Simulation summary

AlPd2 (I4/mmm), on the lattice of AlAu2 / hybrid DFT (HSE06) / softest optical mode frequency at q = 0 (negative if unstable): 87.47 cm-1
TiRu$_2$CN$_2$ (P$\bar{3}$m1) / DFT-PBEsol (remark: without LO-TO splitting) / maximum zone-center phonon frequency (no LO-TO splitting): 514 cm-1
intermetallic TiPtAg (P4/nmm) / N12 / heat of formation: -0.5 eV/atom
CdAsS$_2$Br (C2/m) / r2SCAN+D4 / heat of formation: -0.6 eV/atom
YZr$_2$N$_3$ (yttrium zirconium nitride) (P$\bar{3}$m1) / DFT (r2SCAN) / heat of formation: -2.0 eV/atom
wurtzite magnesium telluride, under biaxial strain of -1.5% in the (0001) plane / PET-OMAD-S+D3(BJ) (machine-learned potential) / volume: 32 Å³/atom [lab value: unstrained MgTe (P63mc): volume 33.00 Å³/atom (diffraction)]
In$_4$AlAs$_4$Sb (R3m), sheared by +1.5% between the [1$\bar{1}$00] and [11$\bar{2}$0] axes / PET-MAD-S 1.6+D3(BJ) (machine-learned potential) / softest optical mode frequency at q = 0 (negative if unstable): 29.71 cm-1
Au$_2$SrSnCl$_6$ (gold strontium tin chloride) (R$\bar{3}$) / AM05 (remark: doubtful: it includes the strain energy of another functional's geometry) / heat of formation: -0.9 eV/atom